crystal  symmetry  case  method  remark  result  experiment
TiTaC2  R-3m  (10-10) surface, 5.4 Å film  PBEsol  -  γ$_{surf}$ 4.19 J/m^2  -
orthorhombic Ba$_{2}$ZrTiO$_{6}$  Amm2, No. 38  Ga-for-Ti substitution, 1 in every 4 substituted  r2SCAN  -  computed maximum bandgap in the neighbourhood of the Fermi energy 3.358 eV; computed gap between the highest occupied and lowest unoccupied levels 0.000 eV  undoped Ba2ZrTiO6 (alloy, Pm-3m): band gap 3.3 eV (diffuse reflectance)
orthorhombic Si$_{6}$CGe$_{5}$  Pmm2, No. 25  In-for-Si substitution (site 2 of 4), 1 in every 12 substituted  WC  doubtful: it includes the strain energy of another functional's geometry  ΔE$_{sub}$ -0.06 eV  -
monoclinic GeSi$_{2}$N$_{4}$  Cc, No. 9  -  LAK  -  computed electronic band gap 4.47 eV  -
orthorhombic In$_{2}$AlNAs$_{2}$  Imm2, No. 44  neutral vacancy on the Al sublattice, supercell of 30 atoms  LDA  -  electronic density of states near the Fermi level (within about 0.4 eV) 0.334 states/eV per atom  -
monoclinic ordered Ge$_{0.2}$Si$_{0.8}$  C2/m, No. 12  -  PBE  -  computed maximum bandgap in the neighbourhood of the Fermi energy 0.581 eV; computed gap between the highest occupied and lowest unoccupied levels 0.581 eV  Ge0.2Si0.8 (alloy, amorphous): optical gap 1.62 eV (film, hydrogenated (a-Si1-xGex:H), glow discharge)
RuNbO4  Cmmm  -  PBEsol  -  electronic density of states near the Fermi level (within about 0.2 eV) 0.688 states/eV per atom  -
Al3GaP2As2  Fmm2  -  GFN1-xTB (tight binding)  -  volume 21.8 Å³ per atom  -
(10$\bar{1}$0)-oriented anti-NiAs-type niobium nitride surface  -  t$_{film}$ = 10.3 Å  PBE  -  γ$_{surf}$ 2.22 J/m^2  -
HfTiN  Cmmm  O substituting for N (next to 4 Hf and 2 Ti), 1 in 8  r2SCAN  doubtful: it includes the strain energy of another functional's geometry  ΔE$_{sub}$ -1.44 eV  -
niobium carbide  -  (001) thin film, roughly 9 Å in thickness, outermost Nb sites occupied by Hf  PBE  -  electronic density of states near the Fermi level (within about 0.2 eV) 0.269 states/eV per atom  -
(100)-oriented monoclinic W$_{2}$Mo surface  C2/m, No. 12  t$_{film}$ = 9.5 Å  r²SCAN+rVV10  doubtful: it includes the strain energy of another functional's geometry  γ$_{surf}$ 4.26 J/m^2  -
(100)-oriented tetragonal RuNiAl$_{3}$ surface  I4mm, No. 107  t$_{film}$ = 6.1 Å  r2SCAN  -  work function φ 3.97 eV  -
rhombohedral BiInSe$_{3}$  R3m, No. 160  2D sheet, 3-layer stack  PBEsol+D3(BJ)  -  computed electronic band gap 0.51 eV  BiInSe3 (alloy, R-3m): band gap 0.85 eV (film, optical)
HfZrO4  P21  (001) surface, 5.2 Å film  WC  -  E$_{vac}$ − E$_{CBM}$ 0.96 eV  -
(11$\bar{2}$0)-oriented trigonal ordered Cd$_{0.5}$Hg$_{0.5}$Te surface  P3m1, No. 156  t$_{film}$ = 9.2 Å  PBEsol  -  E$_{vac}$ − E$_{CBM}$ 4.02 eV  -